Computed values

strontium scandium rhodium sulfide (SrScRhS4) [Pnma, no. 62] by DFT (r2SCAN) => volume 20.0 Å³ per atom
vanadium silicide (V5Si3) [C2/m, no. 12], without spin polarization by DFT (r2SCAN) => volume 13.0 Å³ per atom; vs measured: V5Si3 (I4/mcm): volume = 13.21 Å³/atom (diffraction)
SnV2O5 [C2/c] by r2SCAN+U+rVV10 => volume 11.1 Å³ per atom
barium uranium oxide (BaU2O6) [Pnma, no. 62] by r2SCAN+U => volume 17.0 Å³ per atom
BiMoSbSe5 [P1, no. 1] by r2SCAN+rVV10 => volume 26.1 Å³ per atom
lutetium nickel oxide (Lu2NiO4) [Pbca, no. 61] by r2SCAN+U => volume 11.7 Å³ per atom
vanadium aluminum carbide (V4AlC4) [I4/m, no. 87] by DFT (r2SCAN) => volume 9.9 Å³ per atom
intermetallic LaIn2 [Imma, no. 74] by DFT (r2SCAN) => volume 28.4 Å³ per atom
barium nickel cobalt nitride (Ba2NiCoN2) [C2/m, no. 12] by DFT (r2SCAN) => volume 21.0 Å³ per atom
MnGaAlTe3Se [Pmn2_1, no. 31] by r2SCANh => volume 30.3 Å³ per atom
lanthanum telluride (La2Te3) [Pnma, no. 62], without spin polarization by r2SCAN+rVV10 => volume 34.2 Å³ per atom
Ca2SiAs4S10 [P-1, no. 2], without spin polarization by DFT (r2SCAN) => volume 25.4 Å³ per atom
cobalt platinum gallium oxide (CoPtGa2O6) [Pna2_1, no. 33] by r2SCAN+U => volume 10.7 Å³ per atom
ZnSnSiO5 [P21/c] by r2SCAN+rVV10 => volume 12.3 Å³ per atom
molybdenum beryllium carbide (MoBe4C3) [P6_3/mmc, no. 194] by DFT (r2SCAN) => volume 7.5 Å³ per atom
In3SnGeBiAs2 [R3m, no. 160] by DFT (r2SCAN) => volume 30.9 Å³ per atom
bismuth mercury oxide (Bi2HgO6) [P4_2/mnm, no. 136] by DFT (r2SCAN) => volume 14.2 Å³ per atom
Dy2Mn3Co7 [P-3m1] by DFT (r2SCAN) => volume 14.2 Å³ per atom
manganese cobalt boride (MnCo2B) [Cm, no. 8] by DFT (r2SCAN) => volume 9.9 Å³ per atom
Ga2B3 [C2/m] by DFT (r2SCAN) => volume 11.8 Å³ per atom
nickel zirconium sulfide (Ni2ZrS4) [I4_1/a, no. 88] by r2SCAN+rVV10 => volume 16.3 Å³ per atom
scandium hafnium silicide (ScHfSi) [I4/mmm, no. 139] by DFT (r2SCAN) => volume 20.0 Å³ per atom
barium zinc oxide (BaZn2O3) [Immm, no. 71], without spin polarization by DFT (r2SCAN) => volume 13.3 Å³ per atom
Cs2Cm2O5 [C2/m, no. 12] by DFT (r2SCAN) => volume 21.0 Å³ per atom